Calculations on Tl2TeBr6 [#128] with r2SCAN+D3 (remark: D3 may have made this false) yield a theoretical band gap of 2.14 eV. Measurements on it find an optical gap of 2.06 eV (optical).

With r2SCAN0, we obtain for Ta2NiS5 [Cmcm] a volume of 20.7 Å³ per atom.

With GGA-PBE, we obtain for NiYSi3 [#65] a volume of 16.4 Å³ per atom. Measurements on NiYSi3 (Amm2) find a volume of 16.59 Å³/atom (diffraction).

Calculations on KTP-type TlTiO5P with r2SCAN+D3 (remark: D3 may have made this false; of the electrons alone, at long wavelengths) yield a refractive index of 2.06 and a birefringence of 0.0758.

With HSEsol, we obtain for CsCl-type CsBr an elastic constant C33 of 31.9 GPa, an elastic constant C44 of 8.5 GPa and an elastic constant C66 of 8.5 GPa. In the lab, it shows a C44 of 7.56 GPa (single crystal, 300 K).

With HSE, we obtain for NaI [#225] a volume of 34.2 Å³ per atom. As measured, NaI (Fm-3m) has a volume of 33.90 Å³/atom (diffraction).

Calculations on BaLiB9O15 [#167] with vdW-DF3-opt2 yield an energy of formation of -2.66 eV per atom.

Calculations on SnVRh2 [#139] with revPBE+D3 yield a volume of 14.6 Å³ per atom. Experimentally, it has a volume of 15.04 Å³/atom (diffraction).

With AM05, we obtain for hcp Cd [#194] a lattice constant a of 2.946 Å and a lattice constant c of 5.620 Å. In the lab, Cd (P63/mmc) shows a = 2.979, c = 5.617 Å (hexagonal close-packed).

Calculations on CuHgSe2O6 [#14] (r²SCAN-relaxed geometry) with PBEsol-1/2 yield a theoretical band gap of 1.24 eV.

With PBE+D3, we obtain for benitoite-type TiBaSi3O9 a volume of 13.5 Å³ per atom. In the lab, TiBaSi3O9 (P-6c2) shows a volume of 13.31 Å³/atom (diffraction).

Calculations on VAlTe2O8 [#14] (geometry optimized at the r²SCAN+rVV10 level) with HSE yield a theoretical band gap of 3.93 eV. Measurements on it find a band gap of 2.9 eV (UV-vis diffuse reflectance).